DFT results

[rigid-ion Morse (force field)] ilmenite-type MnSnO3 [R-3], +1.5% biaxial strain in the (0001) plane: volume = 12.4 Å³ per atom [measured: unstrained MnSnO3 (R-3): volume = 12.02 Å³/atom (diffraction)]